Computed values

When BaSiF6 (R-3m) (+3% uniaxial deformation along [0001]) is calculated with LDA, the atomic volume is 12.6 Å^3/atom. As measured, unstrained BaSiF6 (R-3m) has a volume of 13.08 Å³/atom (diffraction).
When HgAuCsTe2 (Cmme) is calculated with HSE06, the density ρ is 6.697 g/cm^3, the mean distance to the closest neighbouring atom is 2.935 Å, the unit-cell edge length a is 7.344 Å, the lattice parameter b is 14.74 Å, the lattice parameter c is 7.199 Å and the avg. NN distance at the Hg site (4 neighbors) is 2.885 Å.
We ran MS2 on RhIrMo2 (P4/mmm) (ε_biax = +2.4% in the (001) plane) and found that its DOS within ~0.2 eV of E_F is 0.501 states/eV per atom, its mean magnitude of the group velocity on the Fermi surface is 6.967 10⁵ m/s, its total energy per atom referenced to zero strain is 28.73 meV/atom and its mean in-plane stress σ_∥ (positive = tensile) is 12.87 GPa.
When Au4Ag2Mg3Ca3 (Cm) is calculated with r²SCAN, the density ρ is 7.434 g/cm^3, the mean distance to the closest neighbouring atom is 2.817 Å, the unit-cell edge length a is 8.111 Å, the lattice parameter b is 14.08 Å, the lattice parameter c is 5.422 Å and the conventional-cell β is 120.3 deg.